First-principles data

PBE+D3 predicts that the Sb_Te defect in a sheet of GaTe (gallium telluride) (1/18 substitution) has a work function of 5.0 eV.
optB88-vdW predicts that a (11-20)-oriented surface of Hf2Ti2CN3 [R-3m, rhombohedral] (d_slab = 7.8 Å) has a work function of 3.6 eV.
PBE gives a (010)-oriented surface of TaVO4 [Cmmm, orthorhombic] (d_slab = 13.5 Å) a work function of 4.8 eV.
rVV10 predicts that the (010) surface of CaHfSi2 [Amm2] (10.0 Å film) has a work function of 3.8 eV.
SCAN gives the (010) surface of RhSi [P21/c] (9.2 Å film) a work function of 4.6 eV.
PBEsol gives a (010)-oriented surface of ordered Zr0.5Ti0.5Si [P2_1/m, monoclinic] (d_slab = 7.4 Å) a work function of 3.8 eV.
PBE predicts that the (001) surface of CdAl5 [P2/m] (7.2 Å film) has a work function of 4.0 eV.
PBEsol gives the (001) surface of AuCuAl2 [P21/m] (6.3 Å film) a work function of 4.7 eV.
PBE predicts that a film, in (111) orientation, of TiH2 (titanium hydride) (~10 Å thick, outermost H replaced by Br) has a work function of 3.4 eV.
r2SCAN gives a (010)-oriented surface of TaAl [Cmmm, orthorhombic] (d_slab = 10.5 Å) a work function of 4.1 eV.
LDA gives the (11-20) surface of SnSi2CGe2 [P3m1] (7.5 Å film) (remark: doubtful) a work function of 4.8 eV.
r²SCAN+rVV10 gives the (11-20) surface of TiS [P-6m2] (8.2 Å film) a work function of 3.7 eV.
PBE+D3 gives the (11-20) surface of AlB2P3 [P3m1] (5.1 Å film) a work function of 5.3 eV.
PBE predicts that a (0001)-oriented surface of Fe2O3 (ferric oxide) [R-3c, rhombohedral] (d_slab = 8.9 Å) has a work function of 3.7 eV. Experiment gives it a work function of 5.4 eV (α, single crystal, (0001) face, polished and annealed).
rSCAN gives a two-dimensional structure of 3R graphite (carbon) (number of layers: 1) a work function of 4.4 eV. In experiments on C (graphene monolayer, P63/mmc), the work function is 4.63 eV (monolayer, ultraviolet photoelectron spectroscopy).
PBE gives a (010)-oriented surface of Ta2NbN3 [Amm2, orthorhombic] (d_slab = 4.4 Å) a work function of 4.1 eV.